Calculated properties

## Li4CuZnO4 in Imm2
r2SCAN results
enthalpy of formation: -1.6 eV/atom

## VO2 in Pmn2_1
r2SCANh results
Eg (r2SCANh): 1.24 eV
experimental value: VO2 (phase not stated): band gap = 0.61 eV (semiconducting phase, from analysis of transport data, electrical measurements)

## ScAlN2 in R-3m, compare: mixture
RPBE results
RPBE equilibrium volume: 10.18 A^3/atom
RPBE formation energy: -1.285 eV/atom

## orthorhombic LaYO3 in Pnma
HSE06 results
enthalpy of formation: -3.6 eV/atom

## rock-salt AgBr in Fm-3m
mBJ results
calculated TB-mBJ bandgap: 2.65 eV
experimental value: band gap = 2.5 eV (powder, UV-vis diffuse reflectance)

## TiVSn in I4/mmm
r2SCAN results
magnetic moment per atom: 0.0 μB/atom

## Nb2Mn3Ir5 in P4/m
PBE results
ρ: 14.88 g cm⁻³
E_coh: 6.64 eV/atom
Fermi-level density of states: 0.50 per eV per atom

## CsAu2As in I4_1/amd
HSE06 results
calculated bandgap: 1.9 eV